Computed values

formula  symmetry  system  lab value  method  volume [Å3/atom]
Nb5Ni  Cmmm  at 20 GPa  Nb5Ni (Fd-3m) at ambient pressure: volume = 16.44 Å³/atom (diffraction)  r2SCAN+rVV10  15.2
Ni2CuSi  I4/mmm  -  -  r²SCAN  10.7